Simulation summary

When AuBe5-type Ni5Zr is calculated with DFT-r2SCAN, the site magnetic moment (max.) is 0.70 μ_B, the magnetisation μ0M is 0.247 T, the spin polarization ratio at the Fermi energy (absolute value) is 61 % and the energy change from FM to the most stable non-FM ordering is 63 meV per magnetic atom.
When AsNi7 (Fm-3m) is calculated with DFT-r2SCAN, the shear modulus is 82 GPa and the Young's modulus is 217 GPa.
We ran DFT-r2SCAN on Sn6Sr2Zn3 (Cmcm) and found that its atomic volume is 26.0 A^3/atom.
We ran DFT-HSE06 on N2SrTi (P4/nmm) and found that its computed VBM–CBM gap is 1.96 eV. Measurements on N2SrTi (P4/nmm) find a band gap of 1.63 eV (polycrystal, optical absorption edge).
We ran DFT-r2SCAN on the Ca5Ni3(001) surface (C2/m) (spin polarisation off) and found that its WF is 2.52 eV.
When Au2Gd5Te (I4/mcm) is calculated with DFT-r2SCAN, the formation energy is -0.84 eV per atom.
When FeSi2 (Cmce) is calculated with DFT-r2SCAN, the total magnetic moment per atom is 0.00 μB per atom.
We ran r²SCAN+rVV10 on the Cd3Se4TeZn2(152) surface (Imm2) and found that its specific surface energy is 0.44 J m⁻².
When LiTiCoSn (F-43m) is calculated with DFT-r2SCAN, the formation energy is -0.38 eV per atom.
We ran DFT-r2SCAN on the (001) surface of Na4FeAl3O8 (P1) and found that its specific surface energy is 1.37 J m⁻².
When Na2MgH4 (I4/mmm) is calculated with r²SCAN+rVV10, the formation energy is -0.29 eV per atom.
We ran r²SCAN+U on O2V(M) and found that its atomic volume is 9.8 A^3/atom. Experiment gives it a volume of 9.84 Å³/atom (diffraction).
When the Ga4La3Ni4(332) surface (I-43m) is calculated with DFT-r2SCAN, the specific surface energy is 1.30 J m⁻².
When the (112) surface of Sr5Cu2O8 (I4/mmm) is calculated with DFT-r2SCAN, the specific surface energy is 1.05 J m⁻².
We ran DFT-r2SCAN on the (110) surface of TlSe-type InGaTe2 (I4/mcm) and found that its specific surface energy is 0.14 J m⁻².
When C4SiTi6 (P63/mmc) is calculated with DFT-r2SCAN, the total magnetic moment per atom is 0.00 μB per atom.